Calculated properties

| Crystal | Symmetry | Case | Functional | Remark | Result | observed |
|---|---|---|---|---|---|---|
| GeSi3O8 | C2 | +1.6% uniaxial strain along [010] | TPSS | - | calculated electronic band gap 5.2 eV | - |
| Ta2O5 | No. 139 | at p = 5 GPa | DFT (PBEsol) | - | a-axis length 5.227 Å; lattice constant c 9.357 Å; mass density 5.740 g/cm^3; average nearest-neighbor distance 1.889 Å; shortest Ta–X distance (X in the first shell) 1.862 Å; maximum first-shell Ta–neighbour separation r_max 1.909 Å | Ta2O5 (rhombic) at ambient pressure: density = 8.2 g/cm³ |
| ScGa3O6 | Cm | +1% biaxial strain in the (001) plane | DFT (PBEsol) | - | maximum first-shell O–neighbour separation r_max 2.169 Å; strain perpendicular to the (001) plane -0.623 % | - |
| C14 YMg2 | P63/mmc | - | DFT (PBEsol) | - | average volume per atom 25 Å³ per atom | volume = 25.65 Å³/atom (diffraction) |
| InGa2Al3As2P4 | No. 1 | - | DFT (PBEsol) | - | a-axis length 6.831 Å; cell length b 6.851 Å; lattice constant c 6.853 Å; mass density 3.858 g/cm^3; average nearest-neighbor distance 2.390 Å | - |
| LiRuIn2 | Fm-3m | - | SevenNet-l3i5 (machine-learned potential) | - | average volume per atom 17 Å³ per atom | volume = 16.69 Å³/atom (diffraction) |
| TiVO4 | Imm2 | - | r2SCAN meta-GGA | doubtful: it includes the strain energy of another functional's geometry | energy difference ΔE with respect to the I-4m2 phase -15.23 meV atom⁻¹ | - |
| Zn3P2 | No. 224 | - | DFT (PBE) | - | average volume per atom 19 Å³ per atom | Zn3P2 (P42/nmc): volume = 18.59 Å³/atom (diffraction) |
| Na3Cl2Br | I4/mmm | +3% biaxial strain in the (110) plane | DFT (PBE) | - | strain energy per atom 5.011 meV atom⁻¹; avg. in-plane stress (+ = tension) 1.179 GPa | - |
| KPdIn | No. 216 | at p = 4.5 GPa | MS2 | - | calculated electronic band gap 0.0 eV | - |
| Zn4SnSiO8 | No. 216 | - | DFT (PBEsol) | - | average volume per atom 11 Å³ per atom | - |
| Ge3Si | No. 156 | (0001) in-plane biaxial strain of -3% | DFT (PBE) | - | average volume per atom 22 Å³ per atom | - |
| HfVS2Se2 | - | sheet | RPBE | doubtful | work function φ 5.3 eV | - |
| tetragonal SrRuO3 | No. 140 | (001) in-plane biaxial strain of +2.4% | DFT (PBEsol) | - | average DOS within approximately ±0.2 eV of the Fermi level 0.639 states/eV per atom; electron spin polarization in an energy window around EF -21.15 %; highest spin magnetic moment among all atomic sites 1.137 Bohr magnetons | unstrained SrRuO3 (perovskite, Pnma): ordered moment = 1.4 μB (for Ru, neutron diffraction) |
| wurtzite GaP | - | (11-20) in-plane biaxial strain of +1.5% | PET-MAD-S 1.6 (machine-learned potential) | without LO-TO splitting | highest-frequency Γ mode without LO–TO splitting 351 1/cm | unstrained GaP (zinc blende, F-43m): highest zone-centre phonon = 367 cm⁻¹ (Raman spectroscopy) |
| ThHf2O6 | C2/m | - | DFT (PBEsol) | - | average volume per atom 14 Å³ per atom | - |
| TiGe2O6 | C222 | - | rigid-ion Morse (force field) | without LO-TO splitting | highest-frequency Γ mode without LO–TO splitting 1038 1/cm | - |
| AgZn3 | P-6m2 | +3.6% biaxial strain in the (0001) plane | r2SCAN meta-GGA | - | avg. in-plane stress (+ = tension) 4.813 GPa | - |
| L10 NiFe | No. 123 | [001] axis strained uniaxially by +2% | DFT-LDA | - | calculated electronic band gap 0.0 eV | - |
| VCoSi | Pnma | - | PET-OMAD-S (machine-learned potential) | - | average volume per atom 12 Å³ per atom | volume = 12.23 Å³/atom (293 K, diffraction) |
| Cd5HgS6 | No. 156 | in the Cd5HgSe6 lattice | HSE06+D3(BJ)-ATM | - | calculated electronic band gap 1.4 eV | - |
| Ba3AsPO8 | No. 160 | - | r2SCAN meta-GGA | - | average volume per atom 15 Å³ per atom | - |
| Pt3ISn2N | No. 160 | - | DFT (PBEsol) | doubtful | average DOS within approximately ±0.2 eV of the Fermi level 0.241 states/eV per atom | - |
| hexagonal YAlO3 | No. 194 | - | DFT (PBEsol) | - | ΔHf -3.4 eV per atom | YAlO3 (perovskite, Pnma): formation enthalpy = -1813.4 kJ/mol (298 K) |